Formula  Space group  System  Functional  Calculated electronic band gap [eV]  lab value
Nb₄CN₃  Cmmm, No. 65  shear strain of +3.38% between the [001] and [010] directions  PBE  0.00  -
AlGa₃O₆  Cm, No. 8  +1.6% (001) biaxial strain, out-of-plane dimension fixed  HSE06@PBE  4.26  Al0.5Ga1.5O3 (alloy, monoclinic beta, C2/m): band gap = 5.15 eV (film, XPS energy loss onset)
MoZrSe₂Te₂  -  atomically thin sheet, in the ZrVSe₂Te₂ lattice  LDA  0.00  -
GeSi₃O₈  P4̄, No. 81  +0.5% (001) biaxial strain  HSE06@PBE  7.18  -